| crystal | space group | case | experiment | method | result |
|---|---|---|---|---|---|
| fluorite-type mercury(II) fluoride | - | - | - | PET-OMAD-S (machine-learned potential) | Hill-averaged shear modulus GH 6.97 GPa; Hill-averaged Young's modulus 20.46 GPa; single-crystal elastic constant C11 143.8 GPa; single-crystal elastic constant C12 85.24 GPa; single-crystal elastic constant C44 1.00 GPa; maximum zone-centre phonon frequency ω_max of the modelled cell 350.0 cm^-1 |
| NaCl-type barium monoselenide | - | (001)-plane biaxial strain: +1.5% | - | GGA-PBEsol | Hill-averaged shear modulus GH 22.09 GPa; Hill-averaged Young's modulus 54.95 GPa; ΔE vs. the undeformed cell 4.368 meV atom⁻¹; average of the two in-plane principal stresses (tension taken as positive) 1.397 GPa; Voigt-Reuss-Hill Poisson ratio ν_VRH 0.244 |
| K4ClF3 | Pm-3m, #221 | - | - | PET-OMAD-S (machine-learned potential) | Hill-averaged shear modulus GH 14.17 GPa; Hill-averaged Young's modulus 35.44 GPa; maximum zone-centre phonon frequency ω_max of the modelled cell 274.1 cm^-1; ΔH_mix relative to KCl (Fm-3m) and KF (Fm-3m) 94.37 meV atom⁻¹; Voigt-Reuss-Hill Poisson ratio ν_VRH 0.251; longitudinal acoustic velocity (polycrystalline average) 4.318 km s⁻¹ |
| B3N2As | I-4m2, #119 | (001)-plane biaxial strain: -1.6% | - | GGA-PBEsol | Hill-averaged shear modulus GH 232.8 GPa; Hill-averaged Young's modulus 546.7 GPa; single-crystal elastic constant C11 625.3 GPa; single-crystal elastic constant C12 64.31 GPa; single-crystal elastic constant C13 143.9 GPa |
| MgZn2Se2Te | P3m1, #156 | - | - | PET-OMAD-S (machine-learned potential) | Hill-averaged shear modulus GH 19.02 GPa; Hill-averaged Young's modulus 50.75 GPa; single-crystal elastic constant C11 82.58 GPa; single-crystal elastic constant C12 37.26 GPa; single-crystal elastic constant C13 32.71 GPa; single-crystal elastic constant C33 87.50 GPa |
| RuAu | P-6m2, #187 | - | - | PET-MAD-S 1.6 (machine-learned potential) | Hill-averaged shear modulus GH 38.50 GPa; Hill-averaged Young's modulus 108.8 GPa; single-crystal elastic constant C11 249.4 GPa; single-crystal elastic constant C12 204.7 GPa; single-crystal elastic constant C13 174.7 GPa; single-crystal elastic constant C33 275.3 GPa |
| gallium(III) nitride | - | uniaxial strain ∥ [0001]: -1% | unstrained GaN (P63mc): Young's modulus = 323 GPa (single crystal, 298 K); unstrained GaN (hexagonal, P63mc): shear modulus = 121 GPa (Voigt average of measured single-crystal stiffnesses); unstrained GaN (wurtzite, P63mc): C11 = 390 GPa, C12 = 141 GPa (300 K), C13 = 106 GPa (single crystal, bulk) | GGA-PBEsol | Hill-averaged shear modulus GH 106.7 GPa; Hill-averaged Young's modulus 270.9 GPa; single-crystal elastic constant C11 347.8 GPa; single-crystal elastic constant C12 133.1 GPa; single-crystal elastic constant C13 102.4 GPa |
| AlVC2 | R-3m | - | - | PET-OMat-S (machine-learned potential) | Hill-averaged shear modulus GH 157.9 GPa; Hill-averaged Young's modulus 385.7 GPa; single-crystal elastic constant C11 449.4 GPa; single-crystal elastic constant C12 80.85 GPa; single-crystal elastic constant C13 143.5 GPa; single-crystal elastic constant C33 446.0 GPa |
| NiRhAl | P3m1 | - | - | MACE-MPA-0 (machine-learned potential) | Hill-averaged shear modulus GH 70.34 GPa; Hill-averaged Young's modulus 185.1 GPa; single-crystal elastic constant C11 270.2 GPa; single-crystal elastic constant C12 110.4 GPa; single-crystal elastic constant C13 105.8 GPa; single-crystal elastic constant C33 328.2 GPa |
| graphite (carbon) | P6_3/mmc, #194 | (0001)-plane biaxial strain: +2.4% | unstrained C (P63/mmc): C12 = 139 GPa (single crystal, 300 K); unstrained C (graphite, P63/mmc): shear modulus = 9.7 GPa (polycrystal, 298 K, isotropic graphite, extrapolated to zero porosity), Young's modulus = 979 GPa (single crystal, whisker, along its axis), C11 = 1060 GPa (single crystal, 293 K), C13 = 15 GPa (298 K, highly ordered pyrolytic graphite, in air), C33 = 36.5 GPa (velocity of sound) | rev-vdW-DF2 | Hill-averaged shear modulus GH 118.4 GPa; Hill-averaged Young's modulus 271.1 GPa; single-crystal elastic constant C11 895.0 GPa; single-crystal elastic constant C12 108.3 GPa; single-crystal elastic constant C13 -16.84 GPa; single-crystal elastic constant C33 39.85 GPa |
| CuAu-ordered Ga2AsP | P-4m2, #115 | - | - | PET-OMAD-S (machine-learned potential) | Hill-averaged shear modulus GH 40.89 GPa; Hill-averaged Young's modulus 103.0 GPa; maximum zone-centre phonon frequency ω_max of the modelled cell 339.8 cm^-1; ΔH_mix relative to GaAs (F-43m) and GaP (F-43m) 6.064 meV atom⁻¹; Voigt-Reuss-Hill Poisson ratio ν_VRH 0.260; longitudinal acoustic velocity (polycrystalline average) 5.141 km s⁻¹ |
| defect chalcopyrite cadmium indium telluride | I-4, #82 | - | - | GGA-PBEsol | Hill-averaged shear modulus GH 14.32 GPa; Hill-averaged Young's modulus 36.30 GPa; single-crystal elastic constant C11 36.85 GPa; single-crystal elastic constant C12 18.91 GPa; single-crystal elastic constant C13 21.01 GPa; single-crystal elastic constant C33 39.28 GPa |
| Na3ScIn2S6 | C2/m, #12 | - | - | PET-OMAD-S (machine-learned potential) | Hill-averaged shear modulus GH 29.99 GPa; Hill-averaged Young's modulus 74.97 GPa; maximum zone-centre phonon frequency ω_max of the modelled cell 296.5 cm^-1; ΔH_mix relative to NaInS2 (R-3m) and NaScS2 (R-3m) 18.43 meV atom⁻¹; Voigt-Reuss-Hill Poisson ratio ν_VRH 0.250; longitudinal acoustic velocity (polycrystalline average) 4.980 km s⁻¹ |
| antifluorite Mg2Sn | Fm-3m | - | shear modulus = 34.2 GPa (single crystal, isotropic average of measured single-crystal elastic constants), C11 = 82.4 GPa, C12 = 20.8 GPa (300 K), C44 = 36.6 GPa (sound velocities) | GGA-PBEsol | Hill-averaged shear modulus GH 28.85 GPa; Hill-averaged Young's modulus 71.03 GPa; single-crystal elastic constant C11 76.80 GPa; single-crystal elastic constant C12 27.62 GPa; single-crystal elastic constant C44 32.10 GPa; Voigt-Reuss-Hill Poisson ratio ν_VRH 0.231 |
| Mg3ZnO4 | I4/mmm, #139 | (001)-plane biaxial strain: +3.6% | - | GGA-PBEsol | Hill-averaged shear modulus GH 92.90 GPa; Hill-averaged Young's modulus 226.0 GPa; single-crystal elastic constant C11 181.7 GPa; single-crystal elastic constant C12 75.44 GPa; single-crystal elastic constant C13 104.6 GPa |
| NiAs-type TiAs | P63/mmc | - | - | PET-OMAD-S (machine-learned potential) | Hill-averaged shear modulus GH 54.99 GPa; Hill-averaged Young's modulus 142.6 GPa; single-crystal elastic constant C11 168.8 GPa; single-crystal elastic constant C12 57.12 GPa; single-crystal elastic constant C13 126.0 GPa; single-crystal elastic constant C33 176.3 GPa |
| AgAuSn | I4/mmm, #139 | - | - | PET-OMAD-S (machine-learned potential) | Hill-averaged shear modulus GH 21.06 GPa; Hill-averaged Young's modulus 58.70 GPa; single-crystal elastic constant C11 107.6 GPa; single-crystal elastic constant C12 90.86 GPa; single-crystal elastic constant C13 76.47 GPa; single-crystal elastic constant C33 126.2 GPa |
| LiBGeS4 | I-4, #82 | - | - | PET-OMat-S+D3(BJ) (machine-learned potential) | Hill-averaged shear modulus GH 23.07 GPa; Hill-averaged Young's modulus 59.31 GPa; single-crystal elastic constant C11 77.59 GPa; single-crystal elastic constant C12 17.56 GPa; single-crystal elastic constant C13 40.50 GPa; single-crystal elastic constant C33 64.03 GPa |
| vanadium mononitride | P-6m2, #187 | keeping the TaN lattice | unstrained VN (Fm-3m): shear modulus = 159 GPa (isotropic average); unstrained VN (NaCl type, Fm-3m): Young's modulus = 357 GPa | PET-OMAD-S (machine-learned potential) | Hill-averaged shear modulus GH 119.5 GPa; Hill-averaged Young's modulus 266.4 GPa; single-crystal elastic constant C11 286.9 GPa; single-crystal elastic constant C12 46.59 GPa; single-crystal elastic constant C13 -15.88 GPa; single-crystal elastic constant C33 439.0 GPa |
| HfTiC2 | P4/mmm, #123 | - | - | PET-OMAD-S (machine-learned potential) | Hill-averaged shear modulus GH 159.8 GPa; Hill-averaged Young's modulus 394.8 GPa; maximum zone-centre phonon frequency ω_max of the modelled cell 646.6 cm^-1; ΔH_mix relative to TiC (Fm-3m) and HfC (Fm-3m) 64.72 meV atom⁻¹; Voigt-Reuss-Hill Poisson ratio ν_VRH 0.235; longitudinal acoustic velocity (polycrystalline average) 7.044 km s⁻¹ |
| ScYAl2N4 | R3m | - | - | GGA-PBEsol | Hill-averaged shear modulus GH 135.1 GPa; Hill-averaged Young's modulus 334.4 GPa; single-crystal elastic constant C11 394.7 GPa; single-crystal elastic constant C12 133.9 GPa; single-crystal elastic constant C13 93.37 GPa |
| LiBeP | P4/nmm, #129 | - | - | GGA-PBEsol | Hill-averaged shear modulus GH 45.48 GPa; Hill-averaged Young's modulus 110.5 GPa; single-crystal elastic constant C11 180.3 GPa; single-crystal elastic constant C12 7.33 GPa; single-crystal elastic constant C13 24.14 GPa |
| CsCl-type caesium iodide | Pm-3m, #221 | - | shear modulus = 7.1 GPa (cubic, 293 K, polycrystalline average calculated from single-crystal elastic data), Young's modulus = 18 GPa (cubic, polycrystal, 293 K), C11 = 24.5 GPa (single crystal, 293 K, ultrasonic), C12 = 6.6 GPa (293 K), C44 = 6.3 GPa (CsCl type, single crystal, 298 K) | DFT-LDA | Hill-averaged shear modulus GH 10.04 GPa; Hill-averaged Young's modulus 25.14 GPa; single-crystal elastic constant C11 29.47 GPa; single-crystal elastic constant C12 10.64 GPa; single-crystal elastic constant C44 10.47 GPa |
| zinc germanium dinitride | R-3m, #166 | (0001)-plane biaxial strain: -2.4% | - | GGA-PBEsol | Hill-averaged shear modulus GH 119.0 GPa; Hill-averaged Young's modulus 309.2 GPa; single-crystal elastic constant C11 533.3 GPa; single-crystal elastic constant C12 160.3 GPa; single-crystal elastic constant C13 113.0 GPa |